According to GAM, TaTiFe4 (space group #216) (remark: doubtful) has a magnetization M of 1.30 μ_B/atom. According to PBEsol, Mo3Rh2Co (space group #187) (external pressure of 8 GPa) has a magnetization M of 0.06 μ_B/atom. Experimentally, unstrained Fe0.5Ni0.5 (alloy, Fm-3m) has a saturation moment per atom of 1.65 μB (magnetisation). At the PBEsol level, tetrataenite (NiFe) (uniaxial ε_[100] = +3%, ε_⊥ = 0) shows a magnetization M of 1.63 μ_B/atom. At the r²SCAN level, YMoO4 (space group C2/c) shows a magnetization M of 0.17 μ_B/atom. At the LDA (VWN) level, CrS (space group P63/mmc) (on the lattice of CrSe) shows a magnetization M of 1.98 μ_B/atom. According to optB88-vdW, IrNiCu (space group P3m1) has a magnetization M of 0.21 μ_B/atom. At the rVV10 level, WFe4 (space group #139) shows a magnetization M of 1.66 μ_B/atom. According to r²SCAN+rVV10, FePtNi10 (space group #12) (-1.6% uniaxial deformation along [010]) has a magnetization M of 0.91 μ_B/atom. At the MS1 level, Ag2RhCu (space group #99) shows a magnetization M of 0.18 μ_B/atom. According to PBEsol, B2 TiCo (space group Pm-3m) (+2% biaxial strain in the (110) plane) has a magnetization M of 0.39 μ_B/atom. According to OFR2, YCo2P2 (space group I4/mmm) (-2.4% biaxial strain in the (100) plane) has a magnetization M of 0.27 μ_B/atom. According to PBEsol, Sm2ZnIn (space group #123) has a magnetization M of 3.01 μ_B/atom. According to HISS, Fe6SnSi (space group #123) has a magnetization M of 2.13 μ_B/atom. According to AM05, AgFeI4 (space group #82) (remark: not the ground state) has a magnetization M of 0.82 μ_B/atom. According to PBEsol, tau-MnAl (space group #123) (-1% uniaxial deformation along [100]) has a magnetization M of 1.14 μ_B/atom. According to vdW-DF, Fe3NiB2 (space group #42) has a magnetization M of 1.06 μ_B/atom.